Calculated properties

Calculations on C<sub>2</sub>H<sub>4</sub>N<sub>2</sub>Se<sub>2</sub> (space group P2<sub>1</sub>/c, monoclinic) with HSE06+D3 yield a computed smallest direct gap of 2.736 eV and a hole eff. mass (directional harmonic avg.) of 1.277 m₀.
With PBEsol+U, we obtain for cesium trichlorovanadate(II) (space group P6<sub>3</sub>/mmc, hexagonal) (+1% biaxial strain in the (0001) plane) (remark: doubtful: the run may have ended in a false, metastable or unconverged electronic or spin state) a net magnetization of 0.45 μB/atom.
Calculations on ZrNi<sub>2</sub>In<sub>5</sub> (space group I4/mmm, tetragonal) with PBEsol+DMFT yield a largest long-lived d-shell local moment in the paramagnetic state of 0.038 Bohr magnetons, an instantaneous d-shell moment (maximum over sites) of 0.927 Bohr magnetons and a quasi-particle mass in units of the bare band mass of 1.117.
With PBE, we obtain for Dy5Mn9As7 (space group P-6) a unit-cell parameter a of 10.20 angstrom and a cell parameter along the c axis of 3.921 angstrom.
With r2SCAN, we obtain for KFeHf<sub>2</sub>O<sub>6</sub> (space group Amm2, orthorhombic) (remark: not the ground state) a heat of formation of -2.82 eV atom⁻¹.
Calculations on GeScSbTe4 (space group Cm) with r2SCAN+rVV10 yield a mean distance between the scandium site and the 6 closest atoms of 2.959 angstrom.
With HSE06, we obtain for RbIn<sub>2</sub>TiCl<sub>6</sub> (space group R3, rhombohedral) (-1.5% biaxial strain in the (0001) plane) a net magnetization of 0.10 μB/atom.
With PBEsol, we obtain for CaSrZr<sub>2</sub>O<sub>6</sub> (space group I-42m, tetragonal) (at 4 GPa) a computed smallest direct gap of 3.833 eV.
Calculations on Ta2W3Sn (space group Cmmm) with r2SCAN yield a N(E) within ~0.2 eV of E<sub>F</sub> of 0.539 states/eV per atom.
With TM, we obtain for ordered Pd<sub>4</sub>Te<sub>0.5</sub>S<sub>0.5</sub> (space group P-4, tetragonal) (+3% shear strain between [110] and [001]) a N(E) within ~0.2 eV of E<sub>F</sub> of 0.491 states/eV per atom.
Calculations on C<sub>2</sub>BiO<sub>3</sub> (space group C2/m, monoclinic) with rev-vdW-DF2 yield a hole eff. mass (directional harmonic avg.) of 0.677 m₀.
Calculations on tricalcium tungstate (space group P2<sub>1</sub>/c, monoclinic) (at 1.5 GPa) with RS-DDH yield a computed E<sub>g</sub> of 5.33 eV. Experimentally, Ca3WO6 (P21/c) at ambient pressure has a band gap of 3.6 eV (powder, diffuse reflectance).